DFT results

With G0W0 from r²SCAN, we obtain for magnesium cyanamide (MgCN2) in R-3m, #166 (start: r²SCAN) a minimum direct band gap E_g (G0W0 on r2SCAN) of 7.17 eV and a difference between the direct and fundamental band gaps (G0W0 from r2SCAN) of 0.41 eV.
With G0W0 from r²SCAN, we obtain for Mg2SrSb2 in P-3m1, #164 (start: r²SCAN) a minimum direct band gap E_g (G0W0 on r2SCAN) of 2.64 eV and a difference between the direct and fundamental band gaps (G0W0 from r2SCAN) of 0.70 eV.
As measured, WO3 (P-1) has a band gap of 2.6 eV (δ (triclinic), before transition to ε phase near -40 C). With G0W0 from r²SCAN, we obtain for δ-tungsten trioxide (start: r²SCAN) a minimum direct band gap E_g (G0W0 on r2SCAN) of 3.21 eV and a difference between the direct and fundamental band gaps (G0W0 from r2SCAN) of 0.00 eV.
With G0W0 from r²SCAN, we obtain for ZrBa6S8 in Fm-3m, #225 (start: r²SCAN) a minimum direct band gap E_g (G0W0 on r2SCAN) of 3.83 eV and a difference between the direct and fundamental band gaps (G0W0 from r2SCAN) of 0.00 eV.
Measurements on LiGaTe2 (I-42d) find a band gap of 2.41 eV. Calculations on chalcopyrite LiGaTe2 in I-42d (start: r²SCAN) with G0W0 from r²SCAN yield a minimum direct band gap E_g (G0W0 on r2SCAN) of 3.02 eV and a difference between the direct and fundamental band gaps (G0W0 from r2SCAN) of 0.07 eV.
With G0W0 from r²SCAN, we obtain for Y3LaO6 in Ia-3, #206 (start: r²SCAN) a minimum direct band gap E_g (G0W0 on r2SCAN) of 6.00 eV and a difference between the direct and fundamental band gaps (G0W0 from r2SCAN) of 0.06 eV.
Calculations on HfZn2O4 in C2/m, #12 (start: r²SCAN) with G0W0 from r²SCAN yield a minimum direct band gap E_g (G0W0 on r2SCAN) of 5.12 eV and a difference between the direct and fundamental band gaps (G0W0 from r2SCAN) of 0.00 eV.
As measured, BAs (F-43m) has a smallest direct gap of 4.12 eV (zinc blende, 300 K, spectroscopic ellipsometry). With G0W0 from r²SCAN, we obtain for cubic BAs in F-43m (start: r²SCAN) a minimum direct band gap E_g (G0W0 on r2SCAN) of 4.30 eV and a difference between the direct and fundamental band gaps (G0W0 from r2SCAN) of 2.23 eV.
With G0W0 from r²SCAN, we obtain for AgMg2AlTe4 in I-42m (start: r²SCAN) a minimum direct band gap E_g (G0W0 on r2SCAN) of 3.18 eV and a difference between the direct and fundamental band gaps (G0W0 from r2SCAN) of 0.00 eV.
Calculations on BeHgTe2 in I-42d, #122 (start: r²SCAN) with G0W0 from r²SCAN yield a minimum direct band gap E_g (G0W0 on r2SCAN) of 2.08 eV and a difference between the direct and fundamental band gaps (G0W0 from r2SCAN) of 0.00 eV.
With G0W0 from r²SCAN, we obtain for Ga2SiS in I-42d, #122 (start: r²SCAN) a minimum direct band gap E_g (G0W0 on r2SCAN) of 2.33 eV and a difference between the direct and fundamental band gaps (G0W0 from r2SCAN) of 0.04 eV.
With G0W0 from r²SCAN, we obtain for beryllium diphosphide (BeP2) in C2/c, #15 (start: r²SCAN) a minimum direct band gap E_g (G0W0 on r2SCAN) of 1.90 eV and a difference between the direct and fundamental band gaps (G0W0 from r2SCAN) of 0.11 eV.
With G0W0 from r²SCAN, we obtain for Al10Si2O19 in Pm, #6 (start: r²SCAN) a minimum direct band gap E_g (G0W0 on r2SCAN) of 7.56 eV and a difference between the direct and fundamental band gaps (G0W0 from r2SCAN) of 0.00 eV.
With G0W0 from r²SCAN, we obtain for Ga2CaP2 in P63/mmc, #194 (start: r²SCAN) a minimum direct band gap E_g (G0W0 on r2SCAN) of 1.68 eV and a difference between the direct and fundamental band gaps (G0W0 from r2SCAN) of 0.66 eV.
Calculations on ZnInAsTe in R3m (start: r²SCAN) with G0W0 from r²SCAN yield a minimum direct band gap E_g (G0W0 on r2SCAN) of 1.04 eV and a difference between the direct and fundamental band gaps (G0W0 from r2SCAN) of 0.00 eV.
Calculations on ullmannite-type IrBiS (start: r²SCAN) with G0W0 from r²SCAN yield a minimum direct band gap E_g (G0W0 on r2SCAN) of 1.58 eV and a difference between the direct and fundamental band gaps (G0W0 from r2SCAN) of 0.30 eV.